[PET-OMat-S+D3(BJ) (machine-learned potential)] ordered GaTe0.75S0.25 in #156, -3% (0001) biaxial strain, out-of-plane dimension fixed (remark: without LO-TO splitting): top zone-centre optical mode = 304 1/cm
[DFT-PBEsol] yttrium scandium nitride (YSc2N3) in #139 (remark: without LO-TO splitting): top zone-centre optical mode = 585 1/cm
[DFT-PBE] cubic mercury telluride in #216 (remark: without LO-TO splitting): top zone-centre optical mode = 98 1/cm [experiment: HgTe (zinc blende, F-43m): highest zone-centre phonon = 116 cm⁻¹ (film, 1.5 K, resonant Raman scattering)]
[DFT-PBE] wurtzite InSb in P63mc, +3% biaxial strain in the (11-20) plane (remark: without LO-TO splitting): top zone-centre optical mode = 160 1/cm [experiment: unstrained InSb (zinc blende, F-43m): highest zone-centre phonon = 180 cm⁻¹ (Raman spectroscopy)]
[Stillinger-Weber (force field)] ordered CdTe0.25S0.75 in #215, ε_[111] = +1.6%, uniaxial (remark: without LO-TO splitting): top zone-centre optical mode = 364 1/cm
[DFT-PBEsol] potassium tetrachloropalladate(II) in #123 (remark: without LO-TO splitting): top zone-centre optical mode = 336 1/cm [experiment: highest zone-centre phonon = 332 cm⁻¹ (powder, far-infrared spectrum)]
[DFT-PBE] NbTa2O6 in P-3m1 (remark: without LO-TO splitting): top zone-centre optical mode = 596 1/cm
[PBE+D3] ordered InSe0.5S0.5 in #160 (remark: without LO-TO splitting): top zone-centre optical mode = 261 1/cm
[rigid-ion Morse (force field)] BaSrZr2O6 in Amm2 (remark: doubtful; without LO-TO splitting): top zone-centre optical mode = 871 1/cm
[DFT-r2SCAN] calcium sulfate in #216, ε_[111] = -2%, uniaxial (remark: without LO-TO splitting): top zone-centre optical mode = 1129 1/cm [experiment: unstrained CaSO4 (Cmcm): highest zone-centre phonon = 1160 cm⁻¹ (Raman)]
[PET-OMat-S (machine-learned potential)] WPBr, sheet (remark: without LO-TO splitting): top zone-centre optical mode = 337 1/cm
[SevenNet-l3i5 (machine-learned potential)] Sr2RuSnO6 in C2/m (remark: without LO-TO splitting): top zone-centre optical mode = 692 1/cm